Calculated properties

Within r²SCAN, Cr8B (space group P63mc) is found to have an enthalpy of formation of 0.1 eV atom⁻¹.
Within r²SCAN, Co2NiB (space group Pnma) is found to have an enthalpy of formation of -0.1 eV atom⁻¹.
CaC2 (space group P-1) was studied in r²SCAN, where its enthalpy of formation equals -0.1 eV atom⁻¹. Experiment gives CaC2 (I4/mmm) a formation enthalpy of -61 kJ/mol (298 K, literature experimental value).
Within r²SCAN, CrTa₁₇N₉ (space group Cm) is found to have an enthalpy of formation of -0.9 eV atom⁻¹.
Within r²SCAN, SrCa3Ti3VN8 (space group Pmm2) is found to have an enthalpy of formation of -1.5 eV atom⁻¹.
Within r²SCAN, La₂NbAg (space group P1̄) is found to have an enthalpy of formation of -0.1 eV atom⁻¹.
Within r2SCAN+rVV10, LaCu(CO₃)₂ (space group Pbcn) (spin-restricted) is found to have an enthalpy of formation of -2.0 eV atom⁻¹.
Within r²SCAN, Sc₄Si (space group Fm3̄m) is found to have an enthalpy of formation of -0.3 eV atom⁻¹.